Calculated properties

Calculations on AgMoO2(AsO4) (space group P212121) with DFT-r2SCAN yield an average volume per atom of 13.7 A^3/atom. Calculations on Br4 Cl2 Th1 Tl2 (space group C2/m, no. 12) with r²SCAN+rVV10 yield an average volume per atom of 33.5 A^3/atom. Calculations on Pd5SnAs (space group P4/mmm) with DFT-r2SCAN yield an average volume per atom of 16.2 A^3/atom. With r²SCAN+U, we obtain for Fe4 O12 P3 (space group Cc, no. 9) an average volume per atom of 11.9 A^3/atom. With DFT-r2SCAN, we obtain for P2 Ru3 Ti1 (space group Pmc2₁, no. 26) an average volume per atom of 13.4 A^3/atom. Calculations on Al2 H4 O9 Si2 (space group Cc, no. 9) with r²SCAN+rVV10 yield an average volume per atom of 9.5 A^3/atom. When it is measured, the volume is 9.68 Å³/atom (diffraction). With DFT-r2SCAN, we obtain for Au1 Pd3 (space group Pmmn, no. 59) an average volume per atom of 15.6 A^3/atom. With DFT-r2SCAN, we obtain for Mo4 Nd2 O15 (space group P1̄, no. 2) an average volume per atom of 15.8 A^3/atom. As measured, it has a volume of 15.67 Å³/atom (diffraction).